{"formula": "Be1 Ca1 F6 Li2", "sg": "No. 36", "xc": "r²SCAN", "net magnetic moment μ [Bohr magnetons per atom]": 0.00}
{"formula": "F12 K4 Mn1 Pd3", "sg": "No. 2", "xc": "HSE06", "ΔHf [eV atom⁻¹]": -2.27}
{"formula": "NaBeAs", "sg": "P63/mmc", "xc": "r2SCAN, on the structure from HSEsol", "optical relative permittivity at the r²SCAN level": 7.07}
{"formula": "Co1 O1", "sg": "No. 194", "xc": "r2SCAN+U+rVV10", "crystal density [g cm⁻³]": 6.48, "observed": "Co1 O1 (cubic, Fm-3m): density 6.45 g/cm³ (298 K)"}
{"formula": "B1 Mn2 S4", "sg": "No. 227", "xc": "GGA-PBE", "ΔHf [eV atom⁻¹]": -0.37}
{"formula": "Mn4 Na3 Sb4", "sg": "No. 107", "xc": "r²SCAN", "ΔHf [eV atom⁻¹]": -0.40}
{"formula": "Cs3 K1 O4", "sg": "No. 6", "xc": "r²SCAN", "energy above the convex hull of competing phases [meV/atom]": 17}
{"formula": "Ga1 Mn1 O6 Sb2", "sg": "No. 2", "xc": "HSE06", "theoretical minimum direct energy gap [eV]": 3.00}
{"formula": "TmAgP2Se6", "sg": "P-31c", "xc": "GW (G0W0@r2SCAN)", "remark": "4f levels left out", "theoretical E_gap [eV]": 2.79}
{"formula": "Br1 Cs1 I2", "sg": "No. 62", "xc": "r2SCAN+rVV10", "crystal density [g cm⁻³]": 4.55, "energy above the convex hull of competing phases [meV/atom]": -16, "cohesive energy (E_coh) [eV atom⁻¹]": 2.35}
{"formula": "F6 Ta1 Tl1", "sg": "No. 225", "xc": "HSE06", "theoretical E_gap [eV]": 6.34}
{"formula": "Co1 Cu1 K1 O3", "sg": "No. 15", "xc": "r²SCAN", "volume [Å^3/atom]": 13.8}
{"formula": "N1 Ti2", "sg": "No. 166", "xc": "r²SCAN", "ΔHf [eV atom⁻¹]": -1.37, "observed": "N1 Ti2 (P42/mnm): formation enthalpy -397.4 kJ/mol (handbook value quoted as experimental)"}
{"formula": "Cr1 Na1 P2 S6", "sg": "No. 13", "xc": "GGA-PBE", "net magnetic moment μ [Bohr magnetons per atom]": 0.00}
{"formula": "Cd1 O7 S2", "sg": "No. 4", "xc": "r²SCAN", "net magnetic moment μ [Bohr magnetons per atom]": 0.00}
{"formula": "S1 V1", "sg": "No. 109", "xc": "GGA-PBE", "ΔHf [eV atom⁻¹]": -0.89, "observed": "S1 V1 (phase not stated): formation enthalpy -45 kcal/mol (298 K)"}
{"formula": "VRh2Pd2", "sg": "Cmcm", "xc": "r²SCAN", "B0 [GPa]": 230}
{"formula": "Mg2 Na2 O1 S2", "sg": "No. 139", "xc": "r2SCAN+rVV10", "ΔHf [eV atom⁻¹]": -1.86}
{"formula": "NiMn(CN)3", "sg": "C2/m", "xc": "r²SCAN", "net magnetic moment μ [Bohr magnetons per atom]": 0.00}
{"formula": "B2 Ca1 Lu1 Ni8", "sg": "No. 191", "xc": "r²SCAN", "ΔHf [eV atom⁻¹]": -0.38}
{"formula": "O7 V3", "sg": "No. 8", "xc": "r²SCAN", "volume [Å^3/atom]": 11.0}
{"formula": "B4 Li9 Rh7", "sg": "No. 65", "xc": "r²SCAN", "theoretical E_gap [eV]": 0.00}
{"formula": "I6 Na3 Sc1", "sg": "No. 163", "xc": "HSE06", "theoretical minimum direct energy gap [eV]": 3.61}
{"formula": "Ni1 Pd3", "sg": "No. 62", "xc": "r²SCAN", "ΔHf [eV atom⁻¹]": 0.03}
{"formula": "B2 La3 Ni7", "sg": "No. 166", "xc": "PBEsol+DMFT at 600 K with a fixed double counting", "minimum of the magnetic-ion character at the VBM and at the CBM (DMFT, 0 if gapless or if the gap is set by a wide band) [%]": 0.0}
{"formula": "ScAsO4", "sg": "I41/a", "case": "no spin", "xc": "r²SCAN", "crystal density [g cm⁻³]": 4.93, "cohesive energy (E_coh) [eV atom⁻¹]": 5.51}
{"formula": "In1 Li3 Si2 Zn1", "sg": "No. 186", "xc": "HSE06", "theoretical E_gap [eV]": 0.12}
{"formula": "F6 In1 K1 Tl2", "sg": "No. 14", "xc": "HSE06", "theoretical minimum direct energy gap [eV]": 5.45}
{"formula": "LaMgPtIn3", "sg": "Cmcm", "xc": "r²SCAN", "volume [Å^3/atom]": 23.9}
{"formula": "NiHf2Te2", "sg": "P-3m1", "xc": "r2SCAN+rVV10", "crystal density [g cm⁻³]": 8.98, "cohesive energy (E_coh) [eV atom⁻¹]": 5.13, "density of states at the Fermi level [per eV per atom]": 0.833}
{"formula": "B2 O7 Si2", "sg": "No. 8", "xc": "HSE06", "theoretical E_gap [eV]": 7.44}
{"formula": "Ag1 Mn1 O6 Se2", "sg": "No. 2", "xc": "r²SCAN", "net magnetic moment μ [Bohr magnetons per atom]": 0.00}